Computed values

Ba2MgSO6 (space group Fm-3m, No. 225) by SevenNet-0 (machine-learned potential) => formation energy -2.00 eV/atom
MnPt3O6 (space group Cmmm, No. 65) by r2SCAN+rVV10 (remark: not the ground state) => magnetic moment per atom 0.50 μ_B/atom
ScPd5As (space group P4/mmm, No. 123) by MACE-MPA-0 (machine-learned potential) => arithmetic mean of the Voigt and Reuss shear moduli 53.97 GPa, modulus of elasticity (Hill average) 143.2 GPa, single-crystal elastic constant C11 188.0 GPa, single-crystal elastic constant C12 110.2 GPa, single-crystal elastic constant C13 108.1 GPa, single-crystal elastic constant C33 212.5 GPa
CaNiBr6 (space group R-3, No. 148) by SCAN+rVV10 => directional harmonic mean hole mass ⟨1/mh*⟩⁻¹ 2.114 m_e
MgSc4Ir2 (space group R-3m, No. 166) by HSE06 => volume per atom 19.8 Å^3/atom
RbCoCrF6 (space group P312, No. 149) by PET-OMat-S (machine-learned potential) => B0 35 GPa
SrFeAlSe4 (space group P4/nbm, No. 125), P = 1 GPa by PBEsol => lattice parameter along the a axis 7.602 Å, lattice parameter c 6.012 Å, theoretical density 4.649 g/cm³, mean nearest-neighbor separation 2.502 Å, minimum first-shell distance around Al 2.403 Å, longest Al bond length in the first coordination shell 2.403 Å
Co2WGe2 (space group I4/mmm) by PET-OMat-S (machine-learned potential) => volume per atom 13.6 Å^3/atom
NiRu7 (space group Fm-3m, No. 225) by MS0 => formation energy 0.17 eV/atom
Ni4CuIn (space group F-43m) by MS-PBEl => electronic density of states near the Fermi level (within about 0.2 eV) 0.884 states/eV per atom
ScNiZnAl (space group F-43m, No. 216) by PBEsol => formation energy -0.50 eV/atom
CrPt9Cu2 (space group P4/mmm, No. 123) by LDA => magnetic moment per atom 0.20 μ_B/atom
Mn2Fe3Pt2Ni (space group Pmm2, No. 25), P = 6 GPa by HSE06 (remark: not the ground state; doubtful: it relaxed to a cell whose proportions differ from the given one's by over 8%) => computed Eg 0.00 eV
C4H4N8O2 (space group P2_1/c, No. 14), P = 3 GPa by PET-OMAD-S+D3(BJ) (machine-learned potential) => volume per atom 8.5 Å^3/atom [experiment: C4H4N8O2 (P21/c) at ambient pressure: volume 10.03 Å³/atom (153 K, diffraction)]
MgSc2Zr (space group P4/mmm, No. 123) by PBEsol => computed Eg 0.00 eV
InGeTe3 (space group R-3, No. 148), (0001) plane strained biaxially by -1.5% by r2SCAN+D3(BJ) => volume per atom 31.2 Å^3/atom
Mn8Co10NiPd (space group I4/mmm, No. 139), (001) plane strained biaxially by -1.2% by r²SCAN => computed Eg 0.00 eV
Cd3Zn2Se4Te (space group Imm2, No. 44) by r2SCAN+D3(BJ)-ATM+SOC => volume per atom 26.9 Å^3/atom
CdSnF6 (space group R-3) by HSE06 (remark: doubtful: it includes the strain energy of another functional's geometry) => formation energy -2.51 eV/atom
InNiF6 (space group R-3, No. 148), alternating spin-up and spin-down (0001) planes by PBEsol => magnetic moment per atom 0.00 μ_B/atom
Ba5Sn (space group P4/mmm, No. 123), constrained to the Ba5Ga lattice by r²SCAN => computed Eg 0.00 eV
TiW2TaCo8 (space group P3m1, No. 156) by EAM (force field) => B0 198 GPa
CsBrF6 (space group R-3m, No. 166), uniaxial strain ∥ [0001]: +3%, transverse dimensions constant by PBEsol => strain energy 0.755 meV atom⁻¹, axial stress under uniaxial loading (tensile positive) 0.439 GPa
MgZnO2 (space group Pna2_1, No. 33) by r²SCAN => E − E(Pm ordering) -0.760 meV atom⁻¹
NbP2 (space group C2/m, No. 12), (001) plane strained biaxially by +3% by r²SCAN => volume per atom 16.7 Å^3/atom
Nb4Ga3 (space group P6/mmm, No. 191) by PBEsol => formation energy -0.28 eV/atom
RuIn3 (space group P42/mnm), +0.75% biaxial strain in the (110) plane by PET-MAD-S 1.6+D3(BJ) (machine-learned potential) => strain energy 1.436 meV atom⁻¹, mean in-plane normal stress in the tension-positive convention 1.383 GPa
TaWMo2S8 (space group Cm), -3.6% biaxial strain in the (100) plane by r2SCAN+D3(BJ) => lattice parameter along the a axis 25.31 Å, unit cell dimension b 3.098 Å, lattice parameter c 5.368 Å, theoretical density 6.566 g/cm³, mean nearest-neighbor separation 2.389 Å, minimum first-shell distance around Ta 2.409 Å
Ti4CoAu3 (space group P4/mmm, No. 123) by PBEsol => computed Eg 0.00 eV
InSeBr (space group P6_3mc, No. 186) by PET-OMAD-S+D3(BJ) (machine-learned potential) (remark: doubtful: the cell is unstable against strain in DFT) => arithmetic mean of the Voigt and Reuss shear moduli 13.63 GPa, modulus of elasticity (Hill average) 35.69 GPa, single-crystal elastic constant C11 69.77 GPa, single-crystal elastic constant C12 36.65 GPa, single-crystal elastic constant C13 14.48 GPa, single-crystal elastic constant C33 35.80 GPa
In2B2Al3P7 (space group R3m) by r²SCAN => formation energy -0.26 eV/atom
ScGe2 (space group Cmcm, No. 63), under +1.12% shear between [100] and [001] by PET-MAD-S 1.6 (machine-learned potential) => strain energy 0.532 meV atom⁻¹, shear stress τ 0.818 GPa